C4H4O4 (P21/c): theory against experiment

Volume. Calculations give 9.03 Å³/atom with r2SCAN+rVV10. Experiment gives 9.78 Å³/atom (180 K, diffraction).